Calculated properties

Crystal & Symmetry & Case & Theory & Remark & Result & expt. \\
\hline
krypton (Kr) & Fm$\bar{3}$m & 3 GPa & rVV10 & doubtful & hole conductivity effective mass (directional harmonic mean) 1.109 m_0 & - \\
HfRhGa & Pnma & - & GGA-PBEsol & - & bulk modulus B 167 GPa & - \\
Si$_{13}$C & Imm2 & 10 GPa & MACE-MPA-0 (machine-learned potential) & - & atomic volume 17 A^3/atom & - \\
CrPd$_5$Cu$_2$ & I4/mmm & - & r²SCAN & not the ground state & single-crystal elastic constant C13 154.2 GPa; single-crystal elastic constant C33 192.4 GPa; single-crystal elastic constant C44 88.40 GPa; largest on-site spin moment 3.383 Bohr magnetons; polycrystalline Poisson's ratio ν (Hill average) 0.354; polycrystalline P-wave velocity 4.782 km s⁻¹ & - \\
GaSe & Fm-3m & - & LDA & - & D(E) averaged from about 0.2 eV below to about 0.2 eV above E$_F$ 0.416 states/eV per atom; Fermi-surface average of v$_F$ 9.868 10⁵ m/s & - \\
PdAu & Imma & - & r²SCAN & doubtful: the k-mesh, or the interpolation on it, may be too coarse & D(E) averaged from about 0.4 eV below to about 0.4 eV above E$_F$ 0.803 states/eV per atom & - \\
Ba$_6$SnO$_8$ & Fm$\bar{3}$m & -3% (001) biaxial strain & LDA & - & calculated bandgap 1.6 eV & - \\
CsK$_2$TlCl$_4$ & P2/m & +1.5% equibiaxial strain in (010), other strain components zero & r²SCAN & - & average electron effective mass 0.72 m_0 & - \\
ScAsS$_2$ & C2/c & - & r²SCAN+SOC & - & D(E) averaged from about 0.2 eV below to about 0.2 eV above E$_F$ 0.202 states/eV per atom & - \\
ordered In$_{0.4}$Al$_{0.6}$As$_{0.8}$Sb$_{0.2}$ & Imm2 & - & GGA-PBEsol & - & formation enthalpy -0.3 eV/atom & - \\
KLi$_2$LaI$_6$ & R3 & - & r²SCAN & - & formation enthalpy -1.7 eV/atom & - \\
HgN$_6$ & P2$_1$/c & - & rev-vdW-DF2 & - & mean distance between the mercury site and the 4 closest atoms 2.371 angstrom & - \\
sodium carbide (NaC) & Fm$\bar{3}$m & - & r²SCAN & - & D(E) averaged from about 0.2 eV below to about 0.2 eV above E$_F$ 1.084 states/eV per atom; Fermi-surface average of v$_F$ 3.502 10⁵ m/s; ΔE relative to I41/acd 2491 meV/atom & - \\
Rh$_2$Al$_3$ & P$\bar{3}$m1 & - & r²SCAN & - & atomic volume 15 A^3/atom & - \\
Pd3Cu2AgIn2 & R3m & - & GGA-PBEsol & - & atomic volume 15 A^3/atom & - \\
α-tungsten hexachloride & - & [1$\bar{1}$00]–[11$\bar{2}$0] shear strain: +6.75% & mTASK & - & calculated bandgap 2.5 eV & - \\
Ir$_4$Mn & C2/m & 4 GPa & rMS-RPBEl & - & D(E) averaged from about 0.4 eV below to about 0.4 eV above E$_F$ 0.827 states/eV per atom; largest on-site spin moment 2.995 Bohr magnetons & - \\
ordered Zr$_{0.5}$Ti$_{0.5}$O$_2$ & P$\bar{4}$2$_1$m & uniaxially strained by +1% along [001] & HSE06 & - & calculated bandgap 3.9 eV & unstrained Zr0.5Ti0.5O2 (alloy, Pbcn): band gap 3.65 eV (diffuse reflectance at room temperature) \\
Hg$_2$MgO$_3$ & Cmc2$_1$ & - & GGA-PBEsol & - & formation enthalpy -1.1 eV/atom & - \\
Rh2B3 & P63/mmc & - & MS-B86bl & - & D(E) averaged from about 0.2 eV below to about 0.2 eV above E$_F$ 0.432 states/eV per atom & - \\
BaCu$_2$TiS$_4$ & I222 & - & sX-LDA & - & calculated smallest direct gap 1.880 eV; hole conductivity effective mass (directional harmonic mean) 0.529 m_0 & - \\
PbLaAlS$_4$ & P2$_1$/m & fixed BaLaAlS$_4$ cell & vdW-DF-C09 & - & calculated bandgap 2.1 eV & - \\
IrPtNi$_3$Al$_5$ & P4mm & +1.2% (001) biaxial strain & GGA-PBEsol & - & atomic volume 13 A^3/atom & - \\
Si$_2$H$_8$N$_2$ & P2$_1$/c & 2 GPa & HSE06+D3 & doubtful & hole conductivity effective mass (directional harmonic mean) 2.581 m_0 & - \\